crystal	space group	system	measured	method	calculated VBM–CBM gap [eV]
La2Pd2O5	P42/m	-	-	GW (G0W0@r2SCAN)	2.7
LiMgN	Pnma	-	LiMgN (alloy, Fm-3m): band gap 3.2 eV (photoacoustic spectroscopy)	DFT-HSE06	3.5
AgZn₂AlO₄	Pmn2₁	-	-	r2SCAN+rVV10	1.1
Ba₂SnTe₃	C2/c	-	-	G0W0 with spin-orbit coupling	2.6
VRu₃	P6₃/mmc	-	-	DFT-r2SCAN	0.0
ordered Mg₀.₅Zn₀.₅Te₀.₅Se₀.₅	P3m1	start: r²SCAN	-	GW (G0W0@r2SCAN)	3.0
Mg₃MoO₆	R3̄	-	-	vdW-DF-cx	2.5
LaBi₃Te₆	R3m	-	-	DFT-HSE06	1.2